Calculated properties

Calculations on HfZrSO (P3m1, #156) with DFT (LDA) yield a theoretical E_gap of 0.00 eV.
Calculations on BaSrF4 (P4/nmm, #129) with HSE06@PBE yield a theoretical E_gap of 8.84 eV.
Measurements on Ga2AlN3 (alloy, P63mc) find a band gap of 4.09 eV (film, photoluminescence peak). With TASK, we obtain for Ga2AlN3 (I-4m2, #119) a theoretical E_gap of 3.71 eV.
Calculations on Ga2PSb (P-4m2, #115) with HSEsol yield a theoretical E_gap of 0.59 eV.
Calculations on LiGaW2O8 (P2/c, #13) with optB88-vdW yield a theoretical E_gap of 3.19 eV.
Calculations on BaIn2 (P4/nmm) with hybrid DFT (HSE06) yield a theoretical E_gap of 0.00 eV.
Measurements on GaN (P63mc) find a band gap of 3.42 eV (direct). Calculations on GaN with LAK yield a theoretical E_gap of 2.51 eV.
Calculations on ZrHf3O8 (Cmmm, #65) with B3LYP yield a theoretical E_gap of 5.67 eV.
In experiments on S (orthorhombic, Fddd), the band gap is 2.6 eV. Calculations on S (P3121) with DFT (r2SCAN) yield a theoretical E_gap of 2.34 eV.
In the lab, CoS2 (Pa-3) shows a band gap of 0 eV (a metal, no gap). Calculations on pyrite CoS2 with hybrid DFT (HSE06) yield a theoretical E_gap of 0.00 eV.
In the lab, AlAs (F-43m) shows a band gap of 2.2 eV (0 K). Calculations on B8 AlAs with WC yield a theoretical E_gap of 0.00 eV.
Calculations on α-Pt2Si (+1% axial strain in the [001] direction) with DFT (LDA) yield a theoretical E_gap of 0.00 eV.
Calculations on VNb2TaO8 (P2/m, #10) (+2% [100] uniaxial strain, lateral dimensions fixed) with DFT (PBE) yield a theoretical E_gap of 0.00 eV.
With HSE03, we obtain for HfVO4 (R-3m, #166) a theoretical E_gap of 0.00 eV.
With PBE0, we obtain for InGaAl2N4 (P-42m, #111) (ε_biax = +1% in the (001) plane, all other strains zero) a theoretical E_gap of 3.71 eV.
Calculations on Cu3Se2 (P4mm, #99) with DFT (r2SCAN) yield a theoretical E_gap of 0.00 eV.